Calculated properties

1. Ga₂AlIn₃S₃Se₃ in Cm: PBEsol+D3 (remark: doubtful: it includes the strain energy of another functional's geometry) energy of formation -0.62 eV per atom
2. ZnPdZr₂ in P4/mmm: PBE (remark: doubtful: it includes the strain energy of another functional's geometry) energy of formation -0.44 eV per atom
3. Ru2Ir in C2/m: vdW-DF-cx (remark: doubtful: it includes the strain energy of another functional's geometry) energy of formation -0.03 eV per atom
4. GeC₃Si₆ in Cm: AM05 (remark: doubtful: it includes the strain energy of another functional's geometry) energy of formation 0.27 eV per atom
5. Si6SnC5 in P31m: SevenNet-l3i5 (machine-learned potential) energy of formation 0.27 eV per atom
6. Mg₂Sr₂Ba₂P₃Cl₃ in Cm: PBEsol energy of formation -1.35 eV per atom
7. Te5Se in P2: PBE energy of formation 0.00 eV per atom
8. In3PAsSb in Imm2: PET-OMAD-S (machine-learned potential) energy of formation -0.13 eV per atom
9. ordered Ba₀.₅Sr₀.₅Zr₀.₅Ti₀.₅O₃ in F4̄3m: r2SCAN energy of formation -3.50 eV per atom
10. Sc₄YN₅ in C2/m: PBE energy of formation -1.84 eV per atom
11. ordered In₀.₅Ga₁.₅O₃ in Pc: LDA (remark: doubtful: it includes the strain energy of another functional's geometry) energy of formation -2.09 eV per atom
12. WMoC in P21/c: PBE energy of formation -0.14 eV per atom
13. NiCo₂Si₆ in I4/mmm: PW91 (remark: doubtful: it includes the strain energy of another functional's geometry) energy of formation -0.43 eV per atom
14. ordered ScTa₀.₅Nb₀.₅O₄ in Immm: r2SCAN energy of formation -3.41 eV per atom
15. InAgSe₂ in P4/nmm: r2SCAN (remark: doubtful: it includes the strain energy of another functional's geometry) energy of formation -0.39 eV per atom [experiment: InAgSe2 (I-42d): formation enthalpy = -241.8 kJ/mol]
16. CaSn3Ta4O14 in R-3m: PBEsol energy of formation -2.51 eV per atom
17. Ni₃PtCo₂Si₆ in Pm: r2SCAN (remark: doubtful: it includes the strain energy of another functional's geometry) energy of formation -0.41 eV per atom
18. Mo₂WS₆ in Cm, nanosheet, 1 layer thick: MACE-MPA-0+D3(BJ) (machine-learned potential) energy of formation -0.88 eV per atom
19. 3R-TaS₂ in R3m: PBE+rVV10L energy of formation -1.12 eV per atom [experiment: TaS2 (phase not stated): formation enthalpy = -84.6 kcal/mol, or -1.22 eV/atom (298 K)]
20. W₂TaZrSi₈ in C222: PET-OMAD-S (machine-learned potential) energy of formation -0.46 eV per atom
21. L12 Au₃Pd: PET-OMAD-S (machine-learned potential) energy of formation -0.08 eV per atom [experiment: Au3Pd (alloy, Fm-3m): formation enthalpy = -32 kJ/mol (298 K, direct reaction calorimetry)]
22. GeSb2Se4 in R3m: r²SCAN+rVV10 (remark: doubtful: it includes the strain energy of another functional's geometry) energy of formation -0.23 eV per atom
23. WMo2ReSe8 in Imm2: r²SCAN+SOC (remark: doubtful: it includes the strain energy of another functional's geometry) energy of formation -0.55 eV per atom
24. Zn₂SiO₄ in Pbam: r²SCAN+D3(BJ) energy of formation -2.13 eV per atom [experiment: Zn2SiO4 (R-3): formation enthalpy = -1636.7 kJ/mol (298 K)]
25. Cd2ZnO3 in C2/m: MACE-MPA-0 (machine-learned potential) energy of formation -1.21 eV per atom
26. Ti₅C₂N₃ in C2/m: LDA (remark: doubtful: it includes the strain energy of another functional's geometry) energy of formation -1.70 eV per atom
27. TaHf₄C₅ in I4/m: MACE-MPA-0 (machine-learned potential) energy of formation -0.98 eV per atom
28. LuSc5Ta2O14 in C2: PBEsol energy of formation -3.39 eV per atom
29. Al₄PbSnO₈ in Pm: revPBE (remark: doubtful: it includes the strain energy of another functional's geometry) energy of formation -2.37 eV per atom
30. ordered In₀.₅Ga₀.₅S₀.₅Se₀.₅ in R3m, nanosheet, 1 layer thick: PBE+D3(BJ) energy of formation -0.50 eV per atom
31. ordered HfTa₀.₅Nb₀.₅C₂ in P4/mmm: LDA (remark: doubtful: it includes the strain energy of another functional's geometry) energy of formation -0.84 eV per atom
32. TaNbTeSe7 in P1: PBE+SOC (remark: doubtful: it includes the strain energy of another functional's geometry) energy of formation -0.48 eV per atom